{"compound": "orthorhombic LiSbSr", "space_group": "Pnma", "method": "DFT (r2SCAN)", "electronic permittivity": 8.51, "lowest optical vibration at Γ [cm⁻¹]": 62, "highest vibration at Γ, with the longitudinal shift [cm⁻¹]": 343}
{"compound": "orthorhombic O₄S₃Sm₄", "space_group": "Amm2", "method": "DFT (r2SCAN)", "largest coupling of a longitudinal thickness vibration [%]": 0.5, "largest longitudinal piezoelectric strain coefficient [pC/N]": 7.3, "largest longitudinal piezoelectric stress coefficient [C/m²]": 0.32, "largest transverse coefficient e31,f of a clamped film [C/m²]": 0.57, "largest longitudinal piezoelectric voltage coefficient [mV m/N]": 50.2, "largest harvesting figure e31,f²/ε [GPa]": 2.1}
{"compound": "triclinic Bi₃Cl₁₀Te₂", "space_group": "P1̄", "method": "r2SCAN+rVV10", "density [g/cm³]": 4.74, "energy above competing phases [meV/atom]": 5, "cohesive energy [eV/atom]": 2.76}
{"compound": "tetragonal C₂IrTh₂", "space_group": "I4/mmm", "method": "vdW-DF3-opt2", "density [g/cm³]": 12.60, "energy above competing phases [meV/atom]": 105, "states at Fermi level [per eV per atom]": 1.03}
{"compound": "monoclinic CsSbZn", "space_group": "P2₁/c", "method": "DFT (r2SCAN)", "net magnetic moment [μB/atom]": 0.00}
{"compound": "trigonal Ir₂P₂Pa", "space_group": "P3̄m1", "method": "PBEsol, quasi-harmonic to first order", "mean linear thermal expansion at 300 K by PBEsol [10⁻⁶/K]": 6.4, "mean linear thermal expansion from 300 to 1000 K by PBEsol [10⁻⁶/K]": 6.9, "mean Grüneisen parameter at 300 K by PBEsol": 1.73, "thermal pressure coefficient at 300 K by PBEsol [MPa/K]": 3.87}
{"compound": "monoclinic BaK₂S₄Sn", "space_group": "Cm", "method": "r2SCAN+rVV10", "density [g/cm³]": 3.48, "energy above competing phases [meV/atom]": -2, "cohesive energy [eV/atom]": 3.93, "observed": "BaK2S4Sn (trigonal): density 3.295 g/cm³ (153 K, calculated from the unit cell, X-ray)"}
{"compound": "monoclinic HNaSe", "space_group": "P2₁/m", "method": "hybrid DFT (HSE06)", "calculated band gap [eV]": 3.57}
{"compound": "SrOsSi3", "space_group": "I4mm", "method": "DFT (r2SCAN)", "net magnetic moment [μB/atom]": 0.00}
{"compound": "orthorhombic HoLa₃O₄Te₂", "space_group": "Amm2", "method": "DFT-PBEsol", "density [g/cm³]": 7.19}
{"compound": "rhombohedral In₃Li₃Mo₂O₁₂", "space_group": "R3", "method": "DFT (r2SCAN)", "electronic permittivity": 5.08, "lowest optical vibration at Γ [cm⁻¹]": 103, "highest vibration at Γ, with the longitudinal shift [cm⁻¹]": 863}
{"compound": "hieratite (F₆K₂Si)", "method": "r2SCAN+rVV10", "formation energy [eV/atom]": -3.46, "observed": "formation enthalpy -2956 kJ/mol (298.15 K, National Bureau of Standards evaluated thermochemical data)"}
{"compound": "monoclinic O₃TeTl₂", "space_group": "Cm", "method": "DFT (r2SCAN)", "density [g/cm³]": 7.69, "energy above competing phases [meV/atom]": 56, "cohesive energy [eV/atom]": 3.43}
{"compound": "MoTcTe2", "space_group": "Pm", "method": "r2SCAN+rVV10, from the Fermi surface", "mean plasma frequency [eV]": 1.57}
{"compound": "monoclinic NiRuSb₂", "space_group": "P2₁/m", "system": "element: Sb", "method": "r2SCAN+rVV10, harmonic", "root-mean-square displacement of Sb along one axis at 298 K by r2SCAN with dispersion forces [Å]": 0.070}
{"compound": "tetragonal F₂Mn₂OSe₂Sr₂", "space_group": "I4/mmm", "method": "DFT (r2SCAN)", "formation energy [eV/atom]": -2.58}